Simulation summary

1. Mn2Fe2CoNi3 (P4mm, #99), (001) biaxial strain, ε = +3%: PET-OMat-S (machine-learned potential) cell volume per atom 11 Å^3/atom
2. T′-lanthanum cuprate (I4/mmm, #139): DFT-PBEsol cell volume per atom 14 Å^3/atom [experimental value: La2CuO4 (Cmce): volume 13.63 Å³/atom (diffraction)]
3. Rb2CdHfSe4 (P-6m2): DFT-PBE cell volume per atom 36 Å^3/atom
4. HfZr3S8 (P-42m, #111), at p = 1.5 GPa: SevenNet-l3i5+D3(BJ) (machine-learned potential) cell volume per atom 20 Å^3/atom